We ran r2SCAN-L on Ru5Ni (P4/mmm) (on the lattice of Fe5Ni) and found that its density of states within about 0.2 eV of the Fermi level is 1.009 states/eV per atom.
We ran RPA@r2SCAN on AlIrOsTi (F-43m, cubic) and found that its formation energy is -0.89 eV per atom.
When Ni2CuZn (C2/m) (on the lattice of Ir2CuZn) is calculated with HSE06, the density of states within about 0.2 eV of the Fermi level is 0.291 states/eV per atom, the spin polarisation near the Fermi level is -9.85 % and the largest spin moment on one atom is 0.913 μB.
We ran LDA on MgGaAlS2Te2 (P1) and found that its hole mass (harmonic mean over directions) is 1.009 m_e.
We ran PBEsol on AgSn (P4/nmm) and found that its density of states within about 0.2 eV of the Fermi level is 0.427 states/eV per atom, its Drude plasma energy (mean over directions) is 8.180 eV, its Drude plasma energy (in the basal plane) is 8.809 eV, its Drude plasma energy (along c) is 6.747 eV, its resistivity times mean free path, ρλ (mean over directions) is 8.735 10⁻¹⁶ Ω m² and its resistivity times mean free path, ρλ (in the basal plane) is 7.658 10⁻¹⁶ Ω m².
When S₄Se₂TiZr (Pm, monoclinic) is calculated with rVV10 (remark: doubtful), the electron effective mass is 1.04 electron masses.
We ran r2SCAN on TiAl3-type InPd₃ (+2.25% uniaxial strain along [110]) and found that its lattice constant a is 4.172 Å, its lattice constant c is 7.387 Å, its density is 11.22 g/cm³, its mean distance to the nearest neighbour is 2.786 Å, its shortest distance from In to its first shell of neighbours is 2.786 Å and its longest distance from In to its first shell of neighbours is 2.981 Å. In experiments on unstrained InPd3 (I4/mmm), a = 4.1, c = 7.476 Å.
We ran vdW-DF-cx on CoFeS₂ (P-4m2, tetragonal) and found that its density of states within about 0.4 eV of the Fermi level is 0.563 states/eV per atom and its highest zone-centre vibration of the computed cell is 421.4 cm⁻¹.
We ran HISS on TiSn2Se6 (C2/m) and found that its theoretical smallest direct gap is 1.257 eV.
When O₄SiSn (Cmmm, orthorhombic) (+1% uniaxial strain along [001]) is calculated with PBEsol, the energy relative to the unstrained cell is 1.131 meV/atom and the uniaxial stress, positive in tension is 3.615 GPa.
We ran PBEsol on ZrSiC2 (P3m1) and found that its bulk modulus is 165 GPa.
When InPdPt (C2/m, monoclinic) (+1.8% shear strain between [010] and [001]) is calculated with PBEsol, the density of states within about 0.2 eV of the Fermi level is 0.331 states/eV per atom, the energy relative to the unstrained cell is 1.102 meV/atom and the shear stress is 1.218 GPa.
We ran PBEsol+DMFT on HfN₄Ti₂Zr (I4/mmm, tetragonal) and found that its largest lasting moment of a d shell in the paramagnet is 0.148 μB, its largest instantaneous moment of a d shell is 1.455 μB and its mass enhancement of the quasiparticles is 1.191.
We ran r2SCAN on AsCaMgPSr (Cmc2₁, orthorhombic) and found that its mean distance from As to its 6 nearest neighbours is 2.950 Å.
We ran r2SCAN on AlGa3P3As (R3m) and found that its lowest optical phonon at the zone centre (negative if imaginary) is 66.97 cm⁻¹.
When CaNi2AgZn2 (P-3m1) is calculated with HSE03, the bulk modulus is 68 GPa.